Q: What does HSE06 hybrid DFT give for Cu2CdSnSe2S2 [#5]?
A: The theoretical min. direct gap is 0.88 eV.

Task: estimate the r2SCAN meta-GGA result for Tm5Rh4Ge10 [#127].
Answer: compression modulus 121 GPa

Q: What does r2SCAN+rVV10 give for a (130)-oriented surface of RbZnScTe3 [#63]?
A: The surface energy per unit area is 0.4 J/m^2.

Q: What does HSE06 hybrid DFT give for SrO3 [Aea2]?
A: The theoretical VBM–CBM gap is 4.5 eV.

Task: estimate the r2SCAN meta-GGA result for Li2ZnSnTe4 [#121].
Answer: phonon thermal conductivity κ_ph in the direction where it is highest, from the Boltzmann equation with r2SCAN at 300 K 8.01 W m⁻¹ K⁻¹

Task: estimate the r2SCAN+rVV10 result for ordered Mg0.25Zn0.75Te [#215].
Answer: phonon thermal conductivity κ_ph in the direction where it is highest, from the Boltzmann equation with r2SCAN at 300 K 12.28 W m⁻¹ K⁻¹

Task: estimate the r2SCAN meta-GGA result for Zr5TiN6 [#12].
Answer: crystal density 6.97 g cm⁻³, decomposition energy (negative if stable) 44 meV per atom, cohesive energy of the solid 7.06 eV per atom and total density of states (TDOS) at E_F 0.36 per eV per atom

Task: estimate the r2SCAN meta-GGA result for AgHg2InS4 [I-42m].
Answer: modulus of elasticity in shear 15 GPa and modulus of elasticity 40 GPa

Task: estimate the DFT-LDA result for NaCoAs [P4/nmm].
Answer: net magnetic moment μ 0.0 μB/atom

Q: What does derived from displacements and Berry phases for the dielectric response (r2SCAN) give for CrP2O7 [#4]?
A: The average frequency of the IR-active modes is 360 cm⁻¹.

Q: What does r2SCAN meta-GGA give for Al2Te4O11 [P21/c]?
A: The compression modulus is 64 GPa.

Task: estimate the r2SCAN meta-GGA result for PbTaSe2 [#187].
Answer: width of the photon-energy range with indefinite permittivity 0.00 eV, chroma √(a*² + b*²) 5, CIE L* 67, a* 4, color coordinate b* -2 and plasma energy (minimum over polarisation directions) 2.36 eV

Task: estimate the linear response in PBEsol result for Sc2ZrN3 [#71].
Answer: λ_ep 0.33

Task: estimate the r2SCAN with the gap of HSE06, with independent particles result for ScInO3 [#148].
Answer: film k at 365 nm 0.00 and optical constant n of the film at a wavelength of 365 nm 2.11

Task: estimate the r2SCAN+rVV10 result for SrAsBr [P4/nmm].
Answer: crystal density 5.07 g cm⁻³, decomposition energy (negative if stable) 62 meV per atom, cohesive energy of the solid 3.81 eV per atom and total density of states (TDOS) at E_F 0.21 per eV per atom

Q: What does r2SCAN meta-GGA give for L12 TaRh3?
A: The degree of cancellation of the positive thermal expansivity contribution by negative-γ phonon modes at T = 300 K (r2SCAN meta-GGA) is 0.00 % and the orientationally averaged coefficient of linear thermal expansion α_L at 300 K from fully quasiharmonic r²SCAN calculations is 7.8 ppm/K.

Task: estimate the r2SCAN meta-GGA result for a (401)-oriented surface of Rh4ZnSi2 [#12].
Answer: work function 4.6 eV

Q: What does r2SCAN meta-GGA give for AlB2-type ZrB2 [P6/mmm]?
A: The average volume per atom is 10 Å³ per atom.
Experimentally, it has a volume of 10.18 Å³/atom (diffraction).

Q: What does r2SCAN meta-GGA give for a (010)-oriented surface of Ba2InSbSe5 [#36]?
A: The surface energy per unit area is 0.5 J/m^2.

Q: What does r2SCAN meta-GGA give for TiHg [#123]?
A: The compression modulus is 113 GPa.

Q: What does r2SCAN+rVV10 give for Hf4PdC3 [#194]?
A: The average volume per atom is 14 Å³ per atom.

Task: estimate the r2SCAN meta-GGA result for Zr6ON [#163].
Answer: E_form -1.3 eV per atom

Q: What does derived from AMSET without the carriers' screening of phonons (r2SCAN's bands fitted to HSE06's, with spin-orbit coupling), and from the phonons' Boltzmann equation (r2SCAN) give for HgIn4P4S [#82] (temperature: 900, bands: hse06, carriers: holes, doping: 19)?
A: The peak p-type ZT at 900 K with the lattice thermal conductivity scaled from 300 K is 1.217.

Task: estimate the HSE06 hybrid DFT result for hexagonal antiperovskite Ba3BiN.
Answer: theoretical min. direct gap 1.40 eV